First-principles data

compound, space group, system, method, result, expt.
ordered Sc0.5Ga0.5N, P3m1, "+3% biaxial strain parallel to (0001), zero out-of-plane strain", GGA-PBEsol, strain energy 25.08 meV/atom; average in-plane stress (σxx + σyy)/2 (tensile > 0) 9.968 GPa, -
rock-salt BaSe, Fm-3m, at 2 GPa, GW (G0W0 from PBEsol), theoretical Eg^dir 3.154 eV, "BaSe (NaCl type, Fm-3m) at ambient pressure: smallest direct gap = 3.66 eV (single crystal, 2 K, direct gap at X point)"
HfPtSi, F-43m, -, GGA-PBEsol, atomic volume 18.4 Å³/atom, HfPtSi (Pnma): volume = 15.91 Å³/atom (diffraction)
MoH2, Fm-3m, -, PET-MAD-S 1.6 (machine-learned potential), second-order elastic constant C44 125.0 GPa; Poisson's ratio (Voigt–Reuss–Hill average) 0.263; longitudinal wave velocity of the polycrystalline aggregate 6.761 km s⁻¹; polycrystalline shear wave velocity 3.834 km s⁻¹; Debye temperature derived from elastic moduli 661.4 K, -
NaNCO, R3m, pressurized to 2.5 GPa, r²SCAN, dilatation ΔV/V -7.174 %, -
rock-salt HfC, -, "(110) biaxial strain, ε = +0.5%", GGA-PBEsol, atomic volume 12.3 Å³/atom, -
IrRhCu2, P3m1, -, r²SCAN, D(E) averaged from about 0.2 eV below to about 0.2 eV above EF 0.897 states/eV per atom; average Fermi velocity 3.840 10⁵ m/s; G_VRH 99.98 GPa; Young's modulus (Voigt–Reuss–Hill average) 262.0 GPa; second-order elastic constant C11 415.8 GPa; second-order elastic constant C12 173.8 GPa, -
YPb3, Pm-3m, -, PET-OMAD-S (machine-learned potential), compression modulus 53 GPa, -
B2NP, P-4m2, +1.5% uniaxial strain along [001], GGA-PBEsol, atomic volume 8.7 Å³/atom, -
Tl, Im-3m, -, PET-OMAD-S (machine-learned potential), compression modulus 34 GPa, "Tl (hcp, P63/mmc): bulk modulus = 35.9 GPa"
ZnSiN2, R3m, -, PBE+D3(BJ), lattice parameter a 3.057 angstrom; cell parameter along the c axis 15.60 angstrom; density 4.793 g/cm³; nearest-neighbor distance averaged over all atoms 1.780 angstrom; smallest first-neighbour distance of silicon 1.652 angstrom; longest center-to-vertex distance in the Si coordination polyhedron 1.652 angstrom, -
VWCN, P3m1, -, MACE-MPA-0 (machine-learned potential), minimum optical phonon frequency ω_min at the Γ point (imaginary modes negative) 146.9 cm⁻¹, -
Ta7W, Im-3m, -, PET-OMAD-S (machine-learned potential), atomic volume 17.3 Å³/atom, -
NaCl-type YS, -, -, GGA-PBEsol, lattice parameter a 5.459 angstrom; density 4.940 g/cm³; nearest-neighbor distance averaged over all atoms 2.729 angstrom, "a = 5.487 Å (diffraction), density = 4.92 g/cm³ (cubic)"
2H-SnS2, P-3m1, "(0001) biaxial strain, ε = -2%", SevenNet-l3i5+D3(BJ) (machine-learned potential), strain energy 8.818 meV/atom; average in-plane stress (σxx + σyy)/2 (tensile > 0) -3.256 GPa, -
WP, I41md, -, GGA-PBEsol, D(E) averaged from about 0.2 eV below to about 0.2 eV above EF 0.528 states/eV per atom; average Fermi velocity 4.826 10⁵ m/s; G_VRH 124.1 GPa; Young's modulus (Voigt–Reuss–Hill average) 321.4 GPa; second-order elastic constant C11 430.0 GPa; second-order elastic constant C12 205.7 GPa, -